DFT results

GaAlBAs₃(100) (Imm2), slab thickness = 5.6 Å / MACE-MPA-0 (machine-learned potential) / γ_surf: 0.5 J/m2
Ti₄C₃S (P6₃/mmc), N_{C} (site 2 of 2), 5.56% N substitution / PBEsol / electronic DOS in a window of about ±0.4 eV centered on the Fermi energy: 0.302 states/eV per atom
CuAlI4 (I-4), In substituting for Al, 1 in 5 / PBEsol / substitution energy E_sub: 0.7 eV
ZrCoZn(101̄0) (P6̄2m), slab thickness = 11.7 Å / PBEsol / work function Φ: 3.7 eV
Al₃B₂As₅(100) (Imm2), slab thickness = 3.7 Å / HSE06 / mean nearest-neighbour distance: 2.129 Å / film thickness measured between the outermost atomic centers: 2.687 Å / shortest nearest-neighbor distance: 1.992 Å
ordered PuAs₀.₇₅P₀.₂₅ (Pm3̄m), Sb_{P}, 1 in every 4 substituted / r2SCAN / electronic DOS in a window of about ±0.4 eV centered on the Fermi energy: 1.257 states/eV per atom / spin polarization around the Fermi energy: 97.78 % / total spin magnetic moment of the cell: 79.99 μB / largest local magnetic moment (spin contribution): 4.778 μB
Cr16Si2Al9 (Imm2), middle pair / PBEsol / electronic DOS in a window of about ±0.4 eV centered on the Fermi energy: 0.783 states/eV per atom / pair binding energy (negative = bound): -0.176 eV
Ta₈CuAuAlGa (P422) / PET-MAD-S 1.6 (machine-learned potential) / V/N: 17 Å³ per atom
Ga₂Se₅ (C2/m) / r²SCAN+D4 (remark: doubtful: it includes the strain energy of another functional's geometry) / E_form: -0.5 eV atom⁻¹
ScZr₂Zn₆(101̄0) (P6/mmm), slab thickness = 19.2 Å / r²SCAN+rVV10 / γ_surf: 2.1 J/m2
Rb₂CrCl₄ (I4/mmm) / r2SCAN / cell length a: 5.036 Å / unit-cell parameter c: 15.92 Å / density: 2.999 g/cc / mean nearest-neighbour distance: 2.706 Å / shortest nearest-neighbor distance: 2.440 Å [lab value: a = 5.142, c = 15.769 Å (diffraction); Rb2CrCl4 (phase not stated): density = 2.91 g/cm³]
KGaSe₂(001) (C2/c), slab thickness = 10.7 Å / PBEsol / ionization potential (IP): 5.4 eV